Computed values

Q: What does DFT-HSE06 give for LiBaYTe₃ in Cmcm?
A: The calculated band gap is 1.6 eV.

Q: What does r²SCAN+rVV10 give for a neutral Se vacancy in Sb₄Te₂Se in R3̄m (Se-rich)?
A: The formation energy is 2.0 eV.

Q: What does DFT-r2SCAN give for KLaO₂(101̄4) in R3̄m?
A: The ionization energy is 3.7 eV.

Task: estimate the DFT-HSE06 result for Sr₂OSe in P4/nmm.
Answer: calculated least direct gap 3.42 eV

Task: estimate the DFT-r2SCAN result for Gd2Os in Pnma (remark: the magnetic order is undecided).
Answer: largest atomic moment 7.14 μB, magnetisation 2.33 T, size of the spin polarisation at Fermi level 32 % and lead of parallel spins over the best other order 3 meV per magnetic atom

Task: estimate the DFT-r2SCAN result for Hf₂IrN₂ in I4/mmm.
Answer: largest atomic moment 1.13 μB, magnetisation 0.00 T, size of the spin polarisation at Fermi level 0.00 % and lead of parallel spins over the best other order -4 meV per magnetic atom

Q: What does r²SCAN+rVV10 give for Rb₂CdSiSe₄ in I4̄2m?
A: The volume is 29 Å³ per atom.

Q: What does r²SCANh give for Ga₃₁O₄₅(BO₃) in P1?
A: The volume is 9 Å³ per atom.

Q: What does r²SCAN+rVV10 give for a Na interstitial in Zn₂Sn₂Sb₃P in C2?
A: The volume that one added Na atom takes up is 24.3 Å³ and the change of the cell's net moment with one Na atom added is 0.00 μB.

Q: What does DFT-r2SCAN give for RbSnTe₂ in I4/mcm?
A: The bulk modulus is 17 GPa.

Q: What does HSE06, as a correction to r²SCAN give for Li₃LuO₃(101̄0) in R3̄ (remark: about 1.4 eV more on a face of like energy)?
A: The ionisation energy by HSE06 is 5.31 eV and the electron affinity by HSE06 is -0.98 eV.

Q: What does DFT-r2SCAN give for Ti3Ni12Ga in P-6m2?
A: The density is 8.43 g/cm³, the energy above competing phases is 10 meV/atom, the cohesive energy is 4.96 eV/atom and the states at Fermi level is 0.52 per eV per atom.

Q: What does HSEsol give for Bi3In5Se12 in Ia-3d?
A: The volume is 27 Å³ per atom.

Q: What does DFT-HSE06 give for wurtzite-derived Zn₃MoN₄?
A: The calculated least direct gap is 3.56 eV.

Task: estimate the DD-RSH-CAM with spin-orbit coupling result for Ca₂Ga₂S₅ in P3̄m1.
Answer: calculated band gap 2.4 eV

Task: estimate the r²SCAN+rVV10 result for Ag₁₆HgGa₈Al₇Te₃₂ in I4̄.
Answer: magnetic moment 0.0 μB per atom

Task: estimate the DFT-HSE06 result for a neutral O vacancy in perovskite YTiO₃ in Pnma.
Answer: change of the net moment by a vacancy 0.00 μB

Q: What does DFT-r2SCAN give for the (010) surface plane of LuYO₂(O₂) in Cm?
A: The surface energy is 1.5 J/m².

Q: What does learned potential, on a structure that it relaxed and DFT didn't give for MnFe₄Si₃(001) in Amm2 (slab: large)?
A: The adsorption energy of O by a learned potential, on a structure that it relaxed and DFT didn't is -0.70 eV.

Q: What does DFT-r2SCAN give for VMo(110) in Cmmm?
A: The surface energy is 3.2 J/m².

As measured, RuAl (Pm-3m) has a shear modulus of 106 GPa (polycrystal, experimental column of Table 8) and a Young's modulus of 267 GPa (B2).
Q: What does DFT-r2SCAN give for CsCl-type ruthenium aluminide?
A: The shear modulus is 117 GPa and the Young's modulus is 299 GPa.

Task: estimate the the study of a defect (r²SCAN, against HSE06's band edges) result for an As-for-Si substitution in quartz (silicon dioxide) in P3₂21.
Answer: defect's formation energy in mid-gap, under the growth that favours it 1.63 eV

Q: What does the study of doping limits (r²SCAN+rVV10, against HSE06's band edges) give for spinel zinc thioaluminate?
A: The n-type doping limit below the conduction-band bottom is 0.34 eV, the p-type doping limit above the valence-band top is 1.01 eV and the higher doping limit is 1.01 eV.

Q: What does r²SCAN, against HSE06's band edges give for C on N's site in MgB9N in R-3m?
A: The defect's donor level, below the conduction-band bottom is 1.90 eV, the defect's deepest level, from the nearer band edge is 0.72 eV, the defect's acceptor level, above the valence-band top is 1.65 eV, the defect's classical barrier to capture is 0.98 eV and the peak energy of the acceptor's emission is 1.25 eV.

Task: estimate the r²SCAN+rVV10 result for dysprosium oxysulfate in C2/c.
Answer: shear modulus 58 GPa and Young's modulus 154 GPa

Q: What does DFT-r2SCAN give for BaPd₃Ag₂(202̄1) in P6/mmm?
A: The work function is 3.6 eV.

Q: What does RPA, on RPBE's structures give for Ti₄BN₂(001) in Cmcm?
A: The adsorption energy of CO in the RPA is -2.62 eV.

Task: estimate the r²SCAN+rVV10 result for V₂P₃O₁₀ in P2₁/m.
Answer: largest atomic moment 1.83 μB, magnetisation 0.00 T and lead of parallel spins over the best other order -7 meV per magnetic atom

Task: estimate the an optimally tuned hybrid (PBE-based, with a spin-orbit correction) result for Mg₂ZnSeS₂ in Cmc2₁.
Answer: calculated excess of the least direct gap over the band gap, by the optimally tuned hybrid 0.00 eV

As measured, BaTe (Fm-3m) has a formation enthalpy of -269.6 kJ/mol, or -1.397 eV/atom.
Q: What does r²SCAN+rVV10 give for rock-salt barium telluride?
A: The formation energy is -2.1 eV per atom.

Task: estimate the DFT-r2SCAN result for Zn₈CrTi₇N₁₆ in P1.
Answer: bulk modulus 172 GPa

Q: What does r²SCAN+U give for Li₁₂Fe₄(HPO₄)₃(NO₃)(PO₄)₄(OH) in P1?
A: The density is 3.05 g/cm³ and the energy above competing phases is 108 meV/atom.